Calculated properties

Ca2Ti2MnO8 (space group #12), +1% isotropic strain within the (001) plane / GGA-PBEsol / largest spin moment on one atom: 2.383 μB / energy relative to the unstrained cell: 1.467 meV/atom / mean in-plane stress, positive in tension: 1.978 GPa
CdZn3O4 (space group #6) / GGA-PBE / calculated band gap: 0.36 eV [observed: CdZn3O4 (alloy, P63mc): band gap 2.46 eV (film, near-band-edge luminescence)]
Ge3Sn3C2 (space group R3m) / GGA-PBE / volume: 20.6 Å³/atom
SnO (space group #31) / SevenNet-0+D3(BJ) (machine-learned potential) / volume: 17.6 Å³/atom [observed: SnO (P4/nmm): volume 18.13 Å³/atom (296 K, diffraction)]
zinc-blende CuBr, +1.6% [110] uniaxial strain, lateral dimensions fixed / GGA-PBEsol (remark: without LO-TO splitting) / highest zone-center phonon: 138 cm-1 [observed: unstrained CuBr (F-43m): highest zone-centre phonon 138 cm⁻¹ (single crystal, 80 K, Raman)]
PbFCl-type ZrOS, -3% [110] uniaxial strain / GGA-PBE / energy relative to the unstrained cell: 10.40 meV/atom / uniaxial stress, positive in tension: -8.243 GPa
TaWCN (space group #25) / GGA-PBE / density of states within about 0.2 eV of the Fermi level: 0.082 states/eV per atom
In2SeS, sheet, +1% biaxial strain in its plane / GGA-PBEsol / calculated smallest direct gap: 1.423 eV
InSc3Al2N6 (space group #8) / GGA-PBEsol / density: 4.377 g/cm³ / mean distance to the nearest neighbour: 2.028 Å / lattice constant a: 10.83 Å / lattice constant b: 3.544 Å / lattice constant c: 7.665 Å / β of the conventional cell: 90.24 °
FeB-type TiSi (space group #62), at 5 GPa / GGA-PBEsol / density of states within about 0.2 eV of the Fermi level: 0.298 states/eV per atom
ZrV3O8 (space group C2/m) / PBE+U / largest spin moment on one atom: 1.053 μB
Hf3ZrO8 (space group #111), -1% [001] uniaxial strain / HSE06@PBE / calculated band gap: 6.35 eV
α-Si3N4 (space group #159), +1.2% [0001] uniaxial strain / DFT-LDA / electron effective mass: 0.71 m_e [observed: Si3N4 (amorphous): electron mass 0.5 m_e (film, approximate value)]
MnSn2 (space group #140), biaxially strained by -2.25% in the (100) plane, cell otherwise fixed / GGA-PBEsol / magnetic moment: 0.62 μB/atom
Cd3ZnF8, atomically thin sheet / DFT-LDA / ionization potential: 8.76 eV
In3Ga2AlN6 (space group #156) / GGA-PBEsol / elastic constant C33: 311.9 GPa / elastic constant C44: 57.39 GPa / Poisson's ratio (Hill average): 0.305 / Vickers hardness (empirical estimate): 10.68 GPa / longitudinal speed of sound in a polycrystal: 6.359 km/s / transverse speed of sound in a polycrystal: 3.371 km/s
Cd2MnSeTe2 (space group #44), -1% isotropic strain within the (001) plane / r²SCAN / largest spin moment on one atom: 4.294 μB
Hf2SnSiO8 (space group Immm) / r²SCAN / volume: 11.1 Å³/atom
AlCu (space group #221) / GGA-PBEsol / density of states within about 0.2 eV of the Fermi level: 0.322 states/eV per atom / mean Fermi velocity: 8.945 10⁵ m/s / elastic constant C11: 113.9 GPa / elastic constant C12: 134.2 GPa / elastic constant C44: 52.55 GPa
SSnO4 (space group Cmmm) / GGA-PBEsol / formation energy: -0.89 eV/atom [observed: SSnO4 (Pnma): formation enthalpy -887 kJ/mol (298.15 K)]
Ta2Si4C5 (space group #166), at 3 GPa / GGA-PBEsol / density of states within about 0.4 eV of the Fermi level: 0.178 states/eV per atom
Sc2InGaO6 (space group #164) / GW (G0W0 from PBE) / calculated band gap: 3.46 eV
Ca2Mg2Fe9O17 (space group P1) / r²SCAN / magnetic moment: 0.47 μB/atom
GaAs (space group #186), cell parameters taken from InAs / GGA-PBEsol / bulk modulus: 23 GPa [observed: unstrained GaAs (F-43m): bulk modulus 75.4 GPa (single crystal, 298 K, from single-crystal elastic constants)]
fluorite-type MgF2 (space group #225) / DFT-LDA / calculated band gap: 6.48 eV [observed: MgF2 (P42/mnm): band gap 12.4 eV (reflectance)]
enargite-type Cu3PS4, [100]–[001] shear strain: +6.75% / GGA-PBEsol / lowest optical phonon at the zone centre (negative if imaginary): 65.28 cm⁻¹
YGaAlN3 (space group #156), cell parameters taken from InGaAlN3 / GGA-PBEsol / mean distance to the nearest neighbour: 1.936 Å / mean distance from the Y site to its 4 nearest neighbours: 2.142 Å
Na3As-type Rb3As (space group #194), biaxially strained by +2% in the (0001) plane, cell otherwise fixed / MACE-MPA-0 (machine-learned potential) / energy relative to the unstrained cell: 3.057 meV/atom / mean in-plane stress, positive in tension: 0.533 GPa
Zr6NiTe2 (space group P-62m) / GGA-PBE / formation energy: -0.59 eV/atom
K3RbO2 (space group #224), at 4 GPa / r²SCAN / volume: 20.5 Å³/atom
Hf2TiSiO8 (space group Cmm2), -2% biaxial strain in the (100) plane / GGA-PBE (remark: doubtful) / energy relative to the unstrained cell: 16.91 meV/atom
LaLuO3 (space group P3m1) / WC / electron effective mass: 1.13 m_e